Computed values

TaNbAsP in Pmm2, #25 was studied in SCAN, where its computed energy band gap equals 0.00 eV.
Sc₂ZrInO in P4/mmm, #123 was studied in r²SCAN+rVV10, where its computed energy band gap equals 0.00 eV.
Within DFT-HSE06, ordered PbSe₀.₈Te₀.₂ in C2/m, #12 is found to have a computed energy band gap of 0.88 eV.
Within DD-RSH-CAM, 3R-MoSSe in R3m is found to have a computed energy band gap of 1.32 eV. Experimentally, MoSSe (P3m1) has an optical gap of 1.68 eV (film, 1 layer, photoluminescence).
CrRh₄ in I4/m, #87 (+1% uniaxial strain along [100]) was studied in r²SCAN+rVV10, where its computed energy band gap equals 0.00 eV.
InMnGaF6 in P312 (+3% biaxial strain in the (0001) plane, other dimensions held) was studied in DFT-HSE06 (remark: doubtful: two programs disagree under PBEsol), where its computed energy band gap equals 4.69 eV.
Within HISS, NiAuAg₂ in R3m, #160 is found to have a computed energy band gap of 0.00 eV.
Within HSEsol, LaRh₂ZnIn₂ in Cccm, #66 is found to have a computed energy band gap of 0.00 eV.
ScBiO₃ in Cc, #9 (+3% biaxial strain in the (100) plane) was studied in HISS+SOC, where its computed energy band gap equals 4.15 eV.
Within DFT (LDA), MgAu4Sn in F-43m is found to have a computed energy band gap of 0.00 eV.
NiPtF₆ in R-3, #148 (+1.5% biaxial strain in the (10-10) plane, other dimensions held) was studied in B1WC, where its computed energy band gap equals 3.62 eV.
Within optB88-vdW, RuCoAl in Cmcm, #63 (+1.6% biaxial strain in the (001) plane, other dimensions held) is found to have a computed energy band gap of 0.00 eV.
Pd3SnSe5 in R3 was studied in DFT-HSE06, where its computed energy band gap equals 0.00 eV.
Within DFT-HSE06, Hf₂Ta₂CN₃ in P3m1, #156 (on the lattice of Hf2Zr2CN3) is found to have a computed energy band gap of 0.00 eV.
Ga₂SnTe in I-42d, #122 was studied in evGW@r²SCAN, where its computed energy band gap equals 0.78 eV.
ordered Hg₀.₅Cd₀.₅S in Cm, #8 was studied in r²SCAN-L, where its computed energy band gap equals 0.44 eV.